According to LAK, chromium(II) fluoride (P2<sub>1</sub>/c) (+1.5% [100] uniaxial strain) has a theoretical electronic band gap of 1.56 eV. At the SevenNet-0 (machine-learned potential) level, HfPbSiGeO<sub>8</sub> (Imm2) (remark: without LO-TO splitting) shows a highest-frequency Γ mode without LO–TO splitting of 785 cm^-1. According to PET-OMAD-S (machine-learned potential), ordered Ga<sub>0.125</sub>Al<sub>0.875</sub>As (C2/m) (-0.75% [100] uniaxial strain) has an atomic volume of 18.1 A^3/atom. According to LDA, hexagonal silver oxide (P-3m1) has a D(E) averaged from about 0.2 eV below to about 0.2 eV above E<sub>F</sub> of 0.609 states/eV per atom and a mean Fermi velocity ⟨v<sub>F</sub>⟩ of 4.038 10⁵ m/s. Measurements on YTe (Fm-3m) find a volume of 28.30 Å³/atom (diffraction). At the PBE level, B1 yttrium monotelluride shows an atomic volume of 29.3 A^3/atom. According to PBE, CaMg<sub>4</sub>La (F-43m) has a D(E) averaged from about 0.2 eV below to about 0.2 eV above E<sub>F</sub> of 0.653 states/eV per atom. At the r2SCAN+rVV10 level, ordered W<sub>0.5</sub>Mo<sub>0.5</sub>Se<sub>0.25</sub>Te<sub>1.75</sub> (Pm) (+2.25% shear deformation between [010] and [001]) shows a mean nearest-neighbour (NN) spacing of 2.713 Å, a shortest Se nearest-neighbour distance of 2.632 Å and a first-shell Se bond distance (max.) of 2.721 Å. According to PET-OMat-S (machine-learned potential), Ba<sub>2</sub>LaNi<sub>3</sub>O<sub>7</sub> (Pmmm) has a frequency of the lowest Γ-point optical mode (negative values denote imaginary frequencies) of 56.05 cm^-1. When ZnO (P63mc) is measured, the band gap is 3.37 eV (wurtzite). According to r2SCAN+D3(BJ)-ATM, zinc oxide has a theoretical direct band gap of 1.248 eV. According to PET-MAD-S 1.6 (machine-learned potential), LaCu<sub>2</sub>Si<sub>2</sub> (I4/mmm) (remark: without LO-TO splitting) has a highest-frequency Γ mode without LO–TO splitting of 367 cm^-1. According to PBE, Sn<sub>3</sub>O (P312) has a D(E) averaged from about 0.4 eV below to about 0.4 eV above E<sub>F</sub> of 0.385 states/eV per atom. At the PBE level, rock-salt AgF (Fm-3m) (remark: doubtful) shows a D(E) averaged from about 0.2 eV below to about 0.2 eV above E<sub>F</sub> of 0.183 states/eV per atom.